Calculations on a neutral vacant Se site (site 1 of 5) in a sheet of S5Se5Sn4Ti (30-atom cell) with DFT-LDA yield a calculated largest gap near E_F of 0.374 eV and a calculated electronic gap between occupied and empty levels of 0.374 eV.
With TASK, we obtain for a neutral Zn antisite on the Cd site in CdMgTe4Zn2 (space group Pm, monoclinic) (32-atom cell) a calculated largest gap near E_F of 2.384 eV and a calculated electronic gap between occupied and empty levels of 2.384 eV.
With DD-r²SCANH, we obtain for CdCu2S4Si (space group I-42m, tetragonal) a calculated largest gap near E_F of 2.478 eV and a calculated electronic gap between occupied and empty levels of 2.478 eV. In experiments on CdCu2S4Si (Pmn21), the band gap is 2.52 eV (powder, UV/Vis/NIR diffuse reflectance).
Calculations on Cr3GaSe8Zn2 (space group R-3m, rhombohedral) with PBE0 (remark: not the ground state) yield a calculated largest gap near E_F of 1.661 eV, a calculated electronic gap between occupied and empty levels of 1.661 eV and a largest atomic spin magnetic moment of 3.124 μ_B.